Rb2ThSi3O9 (P63/m): theory against experiment

Volume: calculated: r2SCAN meta-GGA 16.43 Å³/atom | expt.: 16.34 Å³/atom (293 K, diffraction)